Computed values

Al3PtRhRu in Amm2, orthorhombic, (001) biaxial strain, ε = -1.5%; HSE; volume per atom 13.1 Å³/atom
Cu3Ni in Fm-3m, cubic; OFR2; volume per atom 11.1 Å³/atom
AuBa4CuP4Pd2 in Imm2, orthorhombic; GGA-PBEsol; volume per atom 23.6 Å³/atom
Al2Mg2Se5 in P-3m1, trigonal; HSE06+D3; volume per atom 23.2 Å³/atom
Al5Cu in P-62m, hexagonal; r²SCAN; volume per atom 15.2 Å³/atom
Ni2O4Si spinel, (111) biaxial strain, ε = +3%; r²SCAN; volume per atom 9.6 Å³/atom [observed: unstrained Ni2O4Si (Fd-3m): volume = 9.30 Å³/atom (293 K, diffraction)]
NbNiTa in P4/nmm, tetragonal; HISS; volume per atom 15.3 Å³/atom
RhPt2Zn in Cmmm; HSE; volume per atom 14.3 Å³/atom
orthorhombic PtSi in Pnma; vdW-DF-C09; volume per atom 15.2 Å³/atom [observed: volume = 14.95 Å³/atom (diffraction)]
Pt8Ta in I4/mmm, tetragonal; GGA-PBEsol; volume per atom 15.2 Å³/atom
Ni5Pt in P-6m2, hexagonal, (0001) biaxial strain, ε = -0.75%; MS-B86bl; volume per atom 11.6 Å³/atom
B-O5Ta2; HSE; volume per atom 12.0 Å³/atom [observed: O5Ta2 (Pmmm): volume = 12.73 Å³/atom (diffraction)]
ordered In0.5Ga0.25Al0.25As0.75P0.25 in Cm, monoclinic, (001) biaxial strain, ε = -1%; r²SCAN; volume per atom 24.5 Å³/atom
Cu4Hg2SiGeS8 in Pm; HISS; volume per atom 19.6 Å³/atom
AuB2Ir2Sc in Cmmm, orthorhombic; HSE; volume per atom 13.5 Å³/atom
Ge2Se3 in R-3, rhombohedral; DFT-LDA; volume per atom 22.0 Å³/atom
SnGe in Imm2; GFN1-xTB (tight binding); volume per atom 28.3 Å³/atom
Ba2IrAgN in P4/mmm; DFT-LDA; volume per atom 23.7 Å³/atom
C3Mo4Si in Pmm2, orthorhombic; TPSS; volume per atom 11.6 Å³/atom
SiZr5 in R32, rhombohedral; PET-OMat-S (machine-learned potential); volume per atom 21.4 Å³/atom
AsGa6N2P3 in P3m1, trigonal; r²SCAN; volume per atom 17.6 Å³/atom
ordered TiS0.5Se1.25Te0.25 in P3m1, trigonal; r2SCAN+D3(BJ); volume per atom 21.8 Å³/atom
AsCdSSc in R3m, rhombohedral; DFT-LDA; volume per atom 25.6 Å³/atom
AsCl5Rb2 in I4mm, tetragonal; r²SCAN; volume per atom 31.3 Å³/atom
Au2S in Pn-3m, at 2 GPa; rMS-RPBEl; volume per atom 24.0 Å³/atom [observed: Au2S (Pn-3m) at ambient pressure: volume = 21.09 Å³/atom (diffraction)]
CdZnTe2 in R3m; r²SCAN; volume per atom 31.8 Å³/atom
NaRbSe in P4/nmm, tetragonal; r²SCAN; volume per atom 30.9 Å³/atom
ordered LaAs0.5Sb0.5 in R-3m, rhombohedral; HSE; volume per atom 32.1 Å³/atom
CoNi3Cu8 in P-3m1; EAM (force field); volume per atom 11.5 Å³/atom
Ga2SSeTe2Zn in P1, triclinic; PET-MAD-S 1.6+D3(BJ) (machine-learned potential); volume per atom 26.0 Å³/atom
AsN2SiTi4 in P-6m2, hexagonal; PET-OMat-S (machine-learned potential); volume per atom 12.7 Å³/atom
3R-Se2W in R3m, rhombohedral, (0001) biaxial strain, ε = +1%; PET-OMAD-S+D3(BJ) (machine-learned potential); volume per atom 19.1 Å³/atom [observed: unstrained Se2W (P63/mmc): volume = 20.15 Å³/atom (diffraction)]